TlH2PO4 (P-1): calculated and measured properties

Volume: calculated: r²SCAN+rVV10 12.57 Å³/atom; DFT (r2SCAN) 13.12 Å³/atom | experiment: 13.03 Å³/atom (210 K, diffraction)